Computed values

crystal  symmetry  system  theory  remark  computed smallest direct gap [eV]  experimental value
SrGe₂I₆  C2/m, #12  -  HSE06  -  3.085  -
AgAl₂O₃I  Cm, #8  -  HSE12  doubtful  0.610  -
ordered Cs₀.₂K₀.₈H  C2/m, #12  under biaxial strain of -1.5% in the (001) plane, other dimensions fixed  PBEsol  -  2.755  -
TiSiC₂  R3m, #160  at 1.5 gigapascals  r2SCANh  -  2.227  -
half-Heusler TiIrAs  -  -  B1WC  -  1.657  -
TlHF2  R-3m  -  DD-r2SCANH  -  7.692  -
SrClBr  R3̄m, #166  (112̄0) in-plane biaxial strain of -1%  HSE06  -  6.135  -
baddeleyite-type titanium dioxide  P2₁/c, #14  [100], [010] shear strain component = +4.5%  mBEEF  -  2.887  unstrained TiO2 (anatase, I41/amd): smallest direct gap 3.98 eV (experiment quoted from earlier work)
Sr3In2O5Se  P4/mmm  on the lattice of Ba3In2O5Se  HSE12s  -  1.193  -
ZnTlAlSe₃Te  P1, #1  -  HSE06  -  1.298  -
zinc-blende magnesium telluride  -  under uniaxial strain of -1.2% in the [110] direction  HSE06  -  3.227  unstrained MgTe (F-43m): band gap 3.5 eV (quoted in the Experimental column of Table 1)
ordered Mg₀.₂₅Zn₀.₇₅S  R3m, #160  -  B1WC  -  3.265  Mg0.25Zn0.75S (alloy, P63mc): band gap 3.95 eV (film, 300 K, optical transmission)
InGaAl₂O₆  R3̄, #148  under uniaxial strain of +1% in the [0001] direction  HSE06  -  5.165  -
ordered Sc₀.₅Al₀.₅N  P4̄m2, #115  (001) in-plane biaxial strain of +1%  HSE06  -  4.153  -
Cu₂Ga₂S₃Se  Cm, #8  -  HSE06  -  1.304  CuGaS1.5Se0.5 (alloy, I-42d): optical gap 2.14 eV (temperature not clearly stated, probably 77 K, absorption)
ordered In₀.₂₅Ga₀.₇₅N  R3m, #160  [11̄00], [112̄0] shear strain component = +0.75%  rVV10  -  0.511  In0.25Ga0.75N (alloy, P63mc): band gap 2.55 eV (film, 105 nm, 295 K, optical transmission)